Computed values

## cuprite (cuprous oxide), -1.5% (001) biaxial strain
GW (G0W0 from LDA) results
theoretical band gap: 1.36 eV
experiment: unstrained Cu2O (Pn-3m): band gap 2.2 eV (direct)

## tetragonal ordered Cd0.5Zn0.5Se in No. 115
revPBE results
theoretical band gap: 0.92 eV
experiment: Cd0.5Zn0.5Se (alloy, F-43m): band gap 2.1 eV (experimental value quoted from Adachi's 2009 compilation)

## TaW2Cu in F-43m
GGA-PBEsol results
theoretical band gap: 0.00 eV

## cubic Ba2InO6V in No. 225
HSEsol results
theoretical band gap: 3.06 eV

## cubic Laves phase LaRh2, fixed LaPt2 cell
r²SCAN results
theoretical band gap: 0.00 eV
experiment: unstrained LaRh2 (Fd-3m): band gap 0 eV (a metal, no gap)

## perovskite KMgF3 in Pm-3m
LDA results
theoretical band gap: 7.41 eV

## wurtzite boron nitride, at p = 7.5 GPa
r²SCAN results
theoretical band gap: 5.69 eV
experiment: BN (hexagonal, P63/mmc) at ambient pressure: band gap 6.4 eV (approximate)

## tetragonal AgAl3 in No. 123
r²SCAN results
theoretical band gap: 0.00 eV

## trigonal BeS3Zn2 in No. 156, +3% (10-10) biaxial strain
B3LYP results
theoretical band gap: 4.05 eV

## zinc blende aluminum antimonide
GGA-PBEsol results
theoretical band gap: 1.13 eV
experiment: band gap 1.6 eV

## rock-salt RbI in Fm-3m, at 1 GPa
GW (G0W0 from PBE) results
theoretical band gap: 6.08 eV
experiment: RbI (rocksalt, Fm-3m) at ambient pressure: band gap 6.1 eV

## damiaoite (In2Pt)
WC results
theoretical band gap: 0.00 eV